Calculated properties

AM05 run on hexagonal close-packed Ag, initial structure: hcp finished: cell volume per atom = 17 Å3/atom; vs observed: volume 17.81 Å³/atom (diffraction)